First-principles data

rev-vdW-DF2 gives 2H-WTe2 [P63/mmc] a volume of 25.5 Å³/atom. MACE-MPA-0 (machine-learned potential) gives Al₄PAs₃ [I4̄2m, #121] (remark: without LO-TO splitting) a highest zone-center phonon frequency of 380 cm-1. TPSS predicts that L12 MgAg₃ has a volume of 17.4 Å³/atom. As measured, it has a volume of 17.34 Å³/atom (diffraction). DFT (PBE) predicts that MoIrSi [F-43m] (on the lattice of MoCoSi) has a density of states within about 0.2 eV of the Fermi level of 0.595 states/eV per atom and a mean Fermi velocity of 4.721 10⁵ m/s. MS2 gives lead metatantalate (PbTa₂O₆) [R3, #146] (remark: doubtful: it includes the strain energy of another functional's geometry) a formation energy of -2.48 eV/atom. PET-OMAD-S (machine-learned potential) gives Ba2HfTiO6 [Pmm2] (at 3 GPa) a volume of 13.3 Å³/atom. DFT (LDA) predicts that titanium monohydride (TiH) [P4₂/mmc, #131] (at 10 GPa) has a volume of 8.9 Å³/atom. DFT (PBEsol) predicts that Mo₃Ru₃Co [R3m, #160] has a lattice constant a of 2.699 Å, a lattice constant c of 46.02 Å, a density of 11.15 g/cm³, a mean distance to the nearest neighbour of 2.667 Å, a shortest distance from Mo to its first shell of neighbours of 2.625 Å and a longest distance from Mo to its first shell of neighbours of 2.752 Å. WC predicts that Si₃GeO₈ [Pmmm, #47] has a calculated smallest direct gap of 3.988 eV. DFT (r2SCAN) predicts that Cd₄Si₃GeN₈ [P1, #1] has a mean electron effective mass of 0.28 m_e. DFT (PBEsol) predicts that KCu2TaSe4 [Ama2] (-2% biaxial strain in the (010) plane) (remark: doubtful) has a mean in-plane stress, positive in tension of -1.290 GPa. PET-OMat-S (machine-learned potential) predicts that L12 Fe₃Ga (-0.8% uniaxial strain along [001]) has a volume of 12.2 Å³/atom. Experimentally, unstrained Fe3Ga (Pm-3m) has a volume of 12.45 Å³/atom (diffraction). revPBE predicts that Mg₂CdZnSe₄ [C2/m, #12] (remark: doubtful: it includes the strain energy of another functional's geometry) has a formation energy of -0.75 eV/atom. PBE+U predicts that Eu₃CdNb₂O₉ [P3̄m1, #164] has a lattice constant a of 5.821 Å and a lattice constant c of 7.495 Å. PET-OMat-S (machine-learned potential) predicts that TiV₂NbO₈ [Pm, #6] (+2% biaxial strain in the (010) plane) has a volume of 18.3 Å³/atom. vdW-DF-C09 predicts that potassium tetrafluoroargentate(II) (K₂AgF₄) [I4/mmm, #139] (+1.5% biaxial strain in the (110) plane, other dimensions held) has a density of states within about 0.2 eV of the Fermi level of 0.407 states/eV per atom, an energy relative to the unstrained cell of 2.765 meV/atom and a mean in-plane stress, positive in tension of 1.601 GPa. DFT (r2SCAN) gives cubic barium metatitanate (+1% uniaxial strain along [110]) a mean electron effective mass of 0.65 m_e. As measured, unstrained BaTiO3 (P4mm) has an electron mass of 6.5 m_e. DFT (LDA) gives SnHf₃O₈ [P3m1, #156] (+0.5% biaxial strain in the (0001) plane) a volume of 29.1 Å³/atom. DFT (PBEsol) predicts that Ni₂AuSn [Fm3̄m, #225] has a lowest optical phonon at the zone centre (negative if imaginary) of 136.1 cm⁻¹. DFT (r2SCAN) gives MnFePdNi [P4mm] a formation energy of -0.19 eV/atom. MACE-MPA-0 (machine-learned potential) predicts that NaScTe₂ [I4/mcm, #140] has a volume of 31.3 Å³/atom. AM05 gives AgCuCl₂ [P3m1, #156] a volume of 22.4 Å³/atom. DFT (PBEsol) predicts that CdSc₂S₄ thiospinel has a mean electron effective mass of 0.24 m_e. PW91 gives ZnSiO3 [C2/m] (remark: doubtful) a hole mass (harmonic mean over directions) of 2.063 m_e. DFT (LDA) gives LuBiSc₂O₆ [P4/mmm, #123] (on the lattice of LuBiAl2O6) a mean distance to the nearest neighbour of 1.976 Å and a mean distance from the Sc site to its 6 nearest neighbours of 1.839 Å. PBE0@PBE predicts that α-elemental boron has a calculated band gap of 2.53 eV. In experiments on B (β, R-3m), the band gap is 1.5 eV (300 K). DFT (PBEsol) predicts that CeYCo6B4 [P6/mmm] (-1.5% biaxial strain in the (0001) plane) has a density of states within about 0.4 eV of the Fermi level of 0.565 states/eV per atom and a mean in-plane stress, positive in tension of -5.612 GPa. SevenNet-0 (machine-learned potential) gives MoFeGa [I4mm, #107] (+2.4% uniaxial strain along [001]) (remark: doubtful: it relaxed to a cell whose proportions differ from the given one's by over 8%) a volume of 13.7 Å³/atom. DFT (PBE) gives a 2D sheet of Bi₂OSe₂ (on the lattice of Bi2OS2) an electron affinity of 3.99 eV. PBE+D3(BJ) predicts that PtS2 [P63/mmc] has a density of states within about 0.2 eV of the Fermi level of 0.589 states/eV per atom and an energy relative to the octahedral (1T) structure of 556.2 meV/atom. AM05 gives Ni₃In₂Bi₂ [C2/m, #12] a calculated band gap of 0.00 eV. DFT (PBEsol) gives Na2TiMoO6 [R3] (+3% biaxial strain in the (0001) plane, other dimensions held) a calculated smallest direct gap of 2.083 eV.